Sb4O5S5 (space group P-1) by SevenNet-0 (machine-learned potential) (remark: without LO-TO splitting) → highest phonon wavenumber at q = 0 (without LO–TO splitting) 901 cm^-1
BiSbSeTe2 (space group Cm) by PET-OMat-S+D3(BJ) (machine-learned potential) (remark: without LO-TO splitting) → highest phonon wavenumber at q = 0 (without LO–TO splitting) 169 cm^-1
SnWS4 (space group P-6m2) by SevenNet-l3i5+D3(BJ) (machine-learned potential) (remark: without LO-TO splitting) → highest phonon wavenumber at q = 0 (without LO–TO splitting) 412 cm^-1
ordered Ge0.25Si0.75 (space group R3m) by PET-OMat-S (machine-learned potential) (remark: without LO-TO splitting) → highest phonon wavenumber at q = 0 (without LO–TO splitting) 485 cm^-1; vs experimental value: Ge0.25Si0.75 (diamond-type random alloy, Fd-3m): highest zone-centre phonon 502 cm⁻¹ (film, 300 K, Raman scattering)
calcium difluoride (CaF2) (space group Fm-3m), ε_biax = +0.5% in the (111) plane by LDA (remark: without LO-TO splitting) → highest phonon wavenumber at q = 0 (without LO–TO splitting) 337 cm^-1; vs experimental value: unstrained CaF2 (fluorite, Fm-3m): highest zone-centre phonon 320 cm⁻¹ (Raman spectroscopy)
ordered Ba0.5Ca0.5F2 (space group R-3m), using the SrCaF4 cell parameters by PBEsol (remark: without LO-TO splitting) → highest phonon wavenumber at q = 0 (without LO–TO splitting) 388 cm^-1
dicobalt phosphide (Co2P) (space group Fm-3m), ε_biax = +0.75% in the (001) plane by PET-OMat-S (machine-learned potential) (remark: without LO-TO splitting) → highest phonon wavenumber at q = 0 (without LO–TO splitting) 394 cm^-1
MoZrS4 (space group P-6m2) by GFN1-xTB (tight binding) (remark: doubtful: it relaxed to a cell whose proportions differ from the given one's by over 8%; without LO-TO splitting) → highest phonon wavenumber at q = 0 (without LO–TO splitting) 366 cm^-1